Computed values

Co2 Pd1(110) slab in I4/mmm, #139, slab thickness = 3.7 Å by MACE-MPA-0 (machine-learned potential) → surface energy σ 1.85 J/m²
B1 N1 in Fmm2, #42, neutral boron vacancy, 24 atoms per supercell by PBE → total magnetic moment per cell 3 μ_B, largest single-site spin moment (m_max) 0.789 μ_B
ordered In0.5Al0.5P in P3m1, #156 by PBEsol → CBM effective mass 0.30 m₀
kesterite-type Cu2NiSnSe4, gallium atom occupying a tin lattice site, sublattice concentration 1/4 by PET-OMat-S (machine-learned potential) → substitution energy E_sub -0.44 eV
Cu1 Ru2 Ti1(110) slab in P4/mmm, #123, slab thickness = 4.3 Å by r²SCAN → E_vac − EF 4.13 eV
O2 Sn1(0001) slab in P3_221, #154, slab thickness = 6.4 Å by PET-OMat-S+D3(BJ) (machine-learned potential) → surface energy σ 1.15 J/m²
C1 Si1 in P-6m2, #187, 2D form, 1 monolayer by r²SCAN → calculated bandgap 2.90 eV; vs expt.: bulk C1 Si1 (6H, P63mc): band gap 3.0 eV (298 K)
orthorhombic GeS in Pnma, #62, 2D form, 2L by LDA → ionisation energy 4.83 eV; vs expt.: GeS (orthorhombic layered, Pnma): ionisation energy 5.74 eV (XPS)